DFT results

Task: estimate the MACE-MPA-0 (machine-learned potential) result for cubic mercuric telluride (F-43m) (-3% (001) biaxial strain) (remark: without LO-TO splitting).
Answer: highest-frequency Γ mode without LO–TO splitting 104 cm^-1
When HgTe (zinc blende, F-43m) is measured, the highest zone-centre phonon is 116 cm⁻¹ (film, 1.5 K, resonant Raman scattering).

Task: estimate the PET-MAD-S 1.6 (machine-learned potential) result for Hf5Mo (Cmmm) (remark: without LO-TO splitting).
Answer: highest-frequency Γ mode without LO–TO splitting 191 cm^-1